First-principles data

Calculations on BaSr2CaS4 (Cmmm) ((001) biaxial strain, ε = -1%) with r²SCAN yield a hole mass (harmonic mean over directions) of 0.576 m_e, an energy relative to the unstrained cell of 1.938 meV/atom and a mean in-plane stress, positive in tension of -1.072 GPa.
Calculations on ordered Cd0.5Zn0.5S (P3m1) ((0001) biaxial strain, ε = -2%) with DFT-LDA yield an electron effective mass of 0.15 m_e.
Calculations on TlSbTe2 (R3m) with PBE0 yield a volume of 34 Å³/atom. Experimentally, TlSbTe2 (R-3m) has a volume of 32.93 Å³/atom (diffraction).
With DFT-LDA, we obtain for TiPdAu (I4mm) a formation energy of -0.6 eV/atom.
Calculations on B2 HfRu (Pm-3m) (+1.5% uniaxial strain along [111]) with BLYP yield a volume of 18 Å³/atom. As measured, unstrained HfRu (Pm-3m) has a volume of 16.90 Å³/atom (diffraction).
With Stillinger-Weber (force field), we obtain for Zn3S2Se (P63mc) (at 6 GPa) a volume of 20 Å³/atom.
With r²SCAN, we obtain for RbNa2Bi (Pmmn) (remark: doubtful: the gap is so narrow that the bands may be inverted) an electron effective mass of 0.07 m_e.
With B3PW91, we obtain for CaFeOTe (P21/m) (+1% biaxial strain in the (001) plane) a theoretical band gap of 2.8 eV.
With r²SCAN, we obtain for Ca2CrP3 (P-1) a volume of 20 Å³/atom.
With r2SCAN+rVV10, we obtain for beta-SnS (Cmcm) (-0.8% uniaxial strain along [010]) a median energy of the optical transitions of 2.818 eV, an energy relative to the unstrained cell of 0.298 meV/atom and a uniaxial stress, positive in tension of -0.446 GPa.
Calculations on Ti4S5Se2Te (P3m1) (on the lattice of Mo4S5Se2Te) with rev-vdW-DF2 yield a density of states within about 0.4 eV of the Fermi level of 0.626 states/eV per atom, a spin polarisation near the Fermi level of 3.58 % and a largest spin moment on one atom of 0.212 μB.
With PET-OMat-S+D3(BJ) (machine-learned potential), we obtain for Cd5Hg2STe6 (Cm) a volume of 33 Å³/atom.
With HSE, we obtain for Ga2Te3 (I4_1md) a theoretical smallest direct gap of 1.793 eV.
With r2SCAN+D3(BJ), we obtain for In3GaTeSe3 (R3m) (-1.6% uniaxial strain along [11-20]) a theoretical band gap of 0.4 eV.
With PET-OMat-S (machine-learned potential), we obtain for Cs2SiS3 (C2/m) (+3% strain along the [100] axis, no transverse cell relaxation) an energy relative to the unstrained cell of 2.242 meV/atom and a uniaxial stress, positive in tension of 0.651 GPa.
With r²SCAN, we obtain for MnRh2Ga (I4/mmm) a volume of 14 Å³/atom.
With mBEEF, we obtain for TaAu2Cu (P4/mmm) a formation energy of -0.1 eV/atom.
Calculations on Ca2MgGeN (P4/mmm) with HSE yield a lowest optical phonon at the zone centre (negative if imaginary) of 52.13 cm⁻¹.
With HSE, we obtain for Ru4O5 (Cmcm) a formation energy of -0.4 eV/atom.
With EAM (force field), we obtain for Pt2NiAgCo8 (P2/m) (+2% uniaxial strain along [010], other dimensions held) an energy relative to the unstrained cell of 3.127 meV/atom and a uniaxial stress, positive in tension of 4.116 GPa.
With GAM, we obtain for Cs3RhCl6 (R-3) a theoretical smallest direct gap of 1.723 eV.
Calculations on Cs4HgP2 (R-3m) with vdW-DF-cx yield a lowest optical phonon at the zone centre (negative if imaginary) of 34.29 cm⁻¹.
Calculations on SrSO (Imm2) with GGA-PBEsol yield a formation energy of -1.8 eV/atom.
With MACE-MPA-0 (machine-learned potential), we obtain for Ti2Co3Ga (R-3m) a volume of 13 Å³/atom.
With r2SCAN+rVV10, we obtain for In2Ga2P3As (Pm) ((001) biaxial strain, ε = -0.75%) a theoretical band gap of 0.7 eV.
Calculations on PdIn5 (P4/mmm) (-0.75% uniaxial strain along [110]) with r²SCAN yield a density of states within about 0.2 eV of the Fermi level of 0.362 states/eV per atom, an energy relative to the unstrained cell of 0.191 meV/atom and a uniaxial stress, positive in tension of -0.360 GPa.
Calculations on IrF4 (Fdd2) ((100) biaxial strain, ε = -1%) with r²SCAN yield a longest distance from Ir to its first shell of neighbours of 2.018 Å and a strain normal to the (100) plane of 1.019 %.
Calculations on SrCaZr3O8 (Cm) with MACE-MPA-0 (machine-learned potential) yield a bulk modulus of 104 GPa.
Calculations on Na2SiMoN4 (I-4) (under biaxial strain of +4.5% in the (001) plane, other dimensions fixed) with AM05 yield a theoretical band gap of 2.4 eV.
With r²SCAN, we obtain for Cs2KTiF6 (Fm-3m) ((111) biaxial strain, ε = -1.5%) (remark: doubtful: the cells may be in different spin or electronic states, so their differences needn't come from the stated change) a density of states within about 0.2 eV of the Fermi level of 0.558 states/eV per atom and an energy relative to the unstrained cell of -7.217 meV/atom.
Calculations on fcc Co with DFT-LDA yield a magnetic moment of 1.6 μB/atom. In experiments on Co (Fm-3m), the saturation moment per atom is 1.7 μB (fcc, approximate value).
Calculations on LaGa2 (P6/mmm) with GGA-PBEsol yield a density of 6.672 g/cm³, a mean distance to the nearest neighbour of 2.745 Å, a lattice constant a of 4.274 Å, a lattice constant c of 4.380 Å and a mean distance from the La site to its 12 nearest neighbours of 3.299 Å. In the lab, it shows a = 4.329 Å (hexagonal).